With r²SCAN, we obtain for Ge6SSe4Te [P3m1] a computed Eg of 0.32 eV.
Calculations on AlMo5 [Cmmm] with SevenNet-l3i5 (machine-learned potential) yield a B0 of 221 GPa.
Calculations on Cu2ZnBr2I2 [P1] with GGA-PBEsol yield an electron band mass of 0.21 m_0.
Calculations on La2Ni4CoSi3 [P-4m2] with SevenNet-l3i5 (machine-learned potential) yield an enthalpy of formation of -0.63 eV atom⁻¹.
With HSE, we obtain for In2F3 [C2/m] an a of 15.68 Å, a cell length b of 4.312 Å, a lattice parameter c of 6.001 Å, a density of 5.083 g/cm^3, a mean nearest-neighbor separation of 2.227 Å and a β (conventional cell) of 112.6 deg.
With rSCAN, we obtain for HfPtTe4 [C2/m] (remark: doubtful: it includes the strain energy of another functional's geometry) an enthalpy of formation of -0.59 eV atom⁻¹.
With LDA, we obtain for ordered Mo0.75W0.25O3 [Cm] (under biaxial strain of +2% in the (001) plane) (remark: doubtful) a hole eff. mass (directional harmonic avg.) of 1.778 m_0.
Calculations on Hf2ReS3Se3 [Cm] ((001) biaxial strain, ε∥ = +1%, ε⊥ = 0) with r2SCAN+D3(BJ) yield an electronic density of states near the Fermi level (within about 0.2 eV) of 0.165 states/eV per atom, a strain energy per atom of 1.488 meV per atom and a half-trace of the in-plane stress tensor (compression negative) of 1.083 GPa.
With GGA-PBEsol, we obtain for TiFe2B4 [Immm] a V/N of 8.1 Å3/atom.
Calculations on HfSb2 [Pnma] with OFR2 yield a V/N of 23.3 Å3/atom. In the lab, HfSb2 (Pnnm) shows a volume of 24.00 Å³/atom (diffraction).
With rigid-ion Morse (force field), we obtain for BaSr4O5 [C2/m] (remark: without LO-TO splitting) a highest optical phonon frequency at Γ of 446 cm-1.
With GGA-PBEsol, we obtain for HfTa [Pm-3m] (-2.25% biaxial strain in the (001) plane) a V/N of 19.2 Å3/atom.